First-principles data

When Na3RbO2 (No. 166) is calculated with r2SCAN+rVV10, the magnetic moment per atom is 0.00 Bohr magnetons per atom. We ran DFT (r2SCAN) on Cr24KS36 (No. 164) and found that its ΔHf is -1.02 eV/atom. We ran r2SCAN+rVV10 on BiSbO3 (No. 62) and found that its shear modulus μ is 18 GPa and its tensile modulus is 46 GPa. When CuAg5Zn4Al2 (Pmm2) is calculated with DFT (PBEsol), the magnetic moment per atom is 0.00 Bohr magnetons per atom. We ran DFT (r2SCAN) on CoMnSi2 (No. 4) and found that its magnetic moment per atom is 0.51 Bohr magnetons per atom. When Al2Ni3Si (No. 123) is calculated with DFT (r2SCAN), the magnetic moment per atom is 0.00 Bohr magnetons per atom. When Ti3Ba6Te2O18 (No. 44) is calculated with hybrid DFT (HSE06), the theoretical Eg is 4.39 eV. When anticotunnite Na2S is calculated with hybrid DFT (HSE06), the theoretical direct band gap is 3.23 eV. When Sn6Fe5MnTm (No. 35) is calculated with DFT (r2SCAN) (remark: 4f moments left out), the maximum atomic magnetic moment μ_max is 3.44 μB, the μ0M is 0.00 T, the absolute DOS spin polarization at EF is 0.00 % and the energy of the lowest non-ferromagnetic order relative to the ferromagnetic state is -15 meV per magnetic atom. When Ti4MnCu3Cd2 (P4mm) is calculated with DFT (r2SCAN), the shear modulus μ is 55 GPa and the tensile modulus is 143 GPa. When V2W (Fmmm) is calculated with DFT (r2SCAN), the ΔHf is -0.04 eV/atom. We ran DFT (r2SCAN) on the (0001) surface of Zn3ScN3 (P-3m1) and found that its electron work function is 4.47 eV. We ran a learned potential, on a structure that the potential relaxed and DFT didn't on MgZr3N (P-3m1) and found that its volume after relaxation with a machine-learning interatomic potential instead of DFT is 18.80 Å³/atom, its E_f (MLIP energy and geometry, not DFT-relaxed) is -0.762 eV/atom and its MLIP energy above competing phases (MLIP-relaxed structure, no DFT relaxation) is 47 meV atom⁻¹. When ZnBeAsI (No. 156) is calculated with hybrid DFT (HSE06), the theoretical Eg is 1.35 eV. We ran r2SCAN+rVV10 on InLiF4 (No. 60) and found that its V/N is 11.3 Å³/atom. In experiments on InLiF4 (Pbcn), the volume is 11.54 Å³/atom (diffraction). When Ta2Hf6BaSb4S24 (No. 2) is calculated with r2SCAN, with faces that a learned potential relaxed and DFT didn't, the 5 nm particle formation energy from slabs optimized with a machine learning potential rather than DFT is -1.198 eV/atom.